DFT results

| formula | symmetry | system | method | remark | volume [Å3/atom] | expt. |
|---|---|---|---|---|---|---|
| BaY2ZnSe5 | I4/mcm | - | r2SCAN | - | 25.3 | - |
| SrSn2Te3 | P-3m1 | - | r2SCAN | - | 34.5 | - |
| Ta2W2Mo | I4mm | +2% uniaxial strain along [100] | r2SCAN | - | 16.7 | - |
| NbVF6 | I4/mmm | - | BLYP | - | 16.9 | - |
| CsRbTeF6 | P3 | (0001) biaxial strain, ε = -1% | r2SCAN | - | 18.6 | - |
| zinc-blende ZnSe | F-43m | -1.5% uniaxial strain along [001] | PBEsol | - | 22.3 | unstrained ZnSe (F-43m): volume = 22.55 Å³/atom (diffraction) |
| wurtzite CdS | P63mc | - | AM05 | - | 25.1 | volume = 25.12 Å³/atom (diffraction) |
| Ca2NiPtN | P4/mmm | - | optB88-vdW | - | 17.4 | - |
| Nb2W3 | R-3m | - | r2SCAN | - | 16.6 | - |
| monoclinic tungsten trioxide | P21/c | uniaxially strained by -1% along [100] | r2SCAN | - | 13.5 | unstrained WO3 (P21/c): volume = 13.24 Å³/atom (diffraction) |
| CaOBr | C2/m | - | PBEsol | doubtful: two programs disagree under PBEsol | 23.1 | - |
| LiBiOSe | P4/nmm | (001) biaxial strain, ε = -0.75% | AM05+SOC | - | 17.4 | - |
| ordered Si0.5Sn0.5 | P63mc | (0001) biaxial strain, ε = +1% | PET-OMAD-S (machine-learned potential) | - | 27.3 | - |
| Lu2TiO5 | Cmcm | - | r2SCAN | - | 13.9 | - |
| NaS (sodium disulfide) | C2/m | - | PET-OMAD-S (machine-learned potential) | - | 20.8 | NaS (R-3m): volume = 26.23 Å³/atom (diffraction) |
| LaGa | P21/m | - | MACE-MPA-0 (machine-learned potential) | - | 27.9 | - |
| ordered Ta0.5Nb0.5Mn | P4/mmm | - | r²SCAN+rVV10 | - | 14.1 | - |
| Mg5ZnO6 | P-3m1 | - | PET-OMat-S (machine-learned potential) | - | 9.7 | - |
| δ-TaNO | - | - | r²SCAN-L | - | 13.2 | TaNO (P21/c): volume = 10.66 Å³/atom (diffraction) |
| Sr3PBr3 | Pm-3m | - | PBEsol | - | 32.9 | - |
| ScCu2Ga | P4/mmm | - | HSE06 | - | 15.5 | ScCu2Ga (Fm-3m): volume = 14.59 Å³/atom (diffraction) |
| SrPbTeO6 | P312 | - | r²SCAN+rVV10 | - | 15.0 | - |
| LiRh2Mg | Fm-3m | - | optB86b-vdW | - | 13.7 | - |
| Ag | Fm-3m | - | EAM (force field) | - | 17.1 | volume = 17.06 Å³/atom (diffraction) |
| ordered Al0.5Ga1.5NP | P3m1 | - | MACE-MPA-0 (machine-learned potential) | - | 16.2 | - |
| NaInZrF6 | P312 | - | r2SCAN | - | 18.4 | - |
| HfSSe | P3m1 | under 8 GPa | LDA | - | 19.3 | - |
| ordered ZnS0.4Se0.4Te0.2 | R3m | - | MACE-MPA-0 (machine-learned potential) | - | 23.4 | - |
| TlBiTe2 (thallium bismuth telluride) | R3m | - | r2SCAN | - | 36.2 | - |
| AgTl2AlF6 | Fm-3m | - | LDA | - | 14.3 | - |
| CdSiN2 | I-42d | under 20 GPa | BEEF-vdW | - | 11.0 | - |
| ordered Mg0.5Zn0.5Se | P-4m2 | under 1 GPa | r2SCAN | - | 24.0 | - |